Calculated properties

Formula; Space group; experimental value; Theory; Atomic volume [Å3/atom]
monoclinic Mg₃SeS₂; Cc, #9; -; DFT-r2SCAN; 23.8
tetragonal Ni₃As₂; P4̄m2, #115; -; DFT-r2SCAN; 13.7
tetragonal MnFeAl; P4/nmm, #129; -; DFT-r2SCAN; 13.4
hexagonal Zr₅Ga₄; P6₃/mcm, #193; -; DFT-PBEsol; 18.8
orthorhombic Mg₂CdZn₂Se₅; Imm2, #44; -; HSEsol; 24.8
hexagonal Zr₂GeTe; P6₃/mmc, #194; -; DFT-r2SCAN; 23.7
AgZn3GaS5; C2221; -; DFT-HSE06; 20.6
orthorhombic InAsS₃; Cmc2₁, #36; -; HSEsol; 21.9
monoclinic Mg₂Ru₃O₈; C2/m, #12; -; DFT-r2SCAN; 11.0
orthorhombic ZrGeTe₄; Cmc2₁, #36; volume 29.04 Å³/atom (150 K, diffraction); rev-vdW-DF2; 29.6
cubic MgCd₃S₄; P4̄3m, #215; -; r2SCAN+rVV10; 24.4
tetragonal CuMg₂GaSe₄; I4̄, #82; -; DFT-r2SCAN; 24.0
tetragonal Cr₈Rh; I4/mmm, #139; -; DFT-r2SCAN; 13.2
hexagonal YHf₃N₄; P6₃/mmc, #194; -; DFT-r2SCAN; 12.2
tetragonal BaWO₄; -; -; DFT-r2SCAN; 16.8
Zr5Si2Bi; I4/mcm; -; DFT-r2SCAN; 20.7
Sn2Te5; C2/m; -; DFT-r2SCAN; 33.8
GaSn2Bi; R3m; -; DFT-r2SCAN; 33.9
monoclinic TlAgCdTe₃; Cm, #8; -; r2SCAN+rVV10; 34.6
cubic CdO₂; -; -; DFT-r2SCAN; 12.5
KBaPSe4; Pnma; volume 30.97 Å³/atom (diffraction); r2SCAN+rVV10; 30.9
LaTiNbO6; P3; -; DFT-r2SCAN; 13.6
LiAlTe2; I-42d; -; HSE06+D3; 28.0
tetragonal Zr₂SiAsPo₂; P4̄m2, #115; -; rev-vdW-DF2; 24.7
orthorhombic Ca₂MgPd₂; Immm, #71; -; DFT-PBEsol; 22.1
orthorhombic Hf₃BeN; Cmcm, #63; -; DFT-r2SCAN; 15.3
tetragonal MgAl₂SiN₄; I4̄2m, #121; -; DFT-r2SCAN; 10.5
orthorhombic La₃SbN₂; Pmmn, #59; -; r2SCANh; 24.6
SnVO4; Cmmm; -; DFT-r2SCAN; 10.9
Cd3BeS4; P-43m; -; DFT-r2SCAN; 22.1
delta-GaSe; P6₃mc, #186; volume 24.41 Å³/atom (diffraction); r2SCAN+rVV10; 24.6
tetragonal HgAl₂S₄; I4̄, #82; volume 22.07 Å³/atom (diffraction); DFT-r2SCAN; 22.8